First-principles data

Compound; Space group; Case; Theory; Volume per atom [Å^3/atom]; measured
HfSiO4; F-43m, no. 216; -; r2SCAN; 23.2; HfSiO4 (I41/amd): volume 10.73 Å³/atom (diffraction)
SrCaTi2O6; I-42m; at 6 GPa; rigid-ion Morse (force field); 11.3; -
AgSb; Cmcm, no. 63; -; PET-OMat-S (machine-learned potential); 23.1; -
Ca2ZnN2; I4/mmm, no. 139; uniaxial strain ∥ [110]: +1.2%; PET-MAD-S 1.6 (machine-learned potential); 16.1; unstrained Ca2ZnN2 (I4/mmm): volume 16.26 Å³/atom (diffraction)
GeSb2Te4; I-4m2; -; MACE-MPA-0 (machine-learned potential); 32.1; -
TaSi; Cmmm, no. 65; -; PET-OMat-S (machine-learned potential); 15.9; -
HfGeO4; Cmmm; -; MACE-MPA-0+D3(BJ) (machine-learned potential); 11.0; HfGeO4 (I41/a): volume 10.34 Å³/atom (diffraction)
NbAl5; P6_322, no. 182; -; r2SCAN; 16.0; -
half-Heusler ScPtSb; F-43m, no. 216; -; PBEsol; 20.9; -
antiperovskite Cr3GaN; -; (001) plane strained biaxially by -2.4%; r2SCAN; 10.6; -
In2GaSb3; Imm2, no. 44; -; r2SCAN; 32.7; -
ordered Ta0.5Nb0.5C; P-6, no. 174; (0001) plane strained biaxially by -2.4%; CHGNet 0.3.0 (machine-learned potential); 12.0; -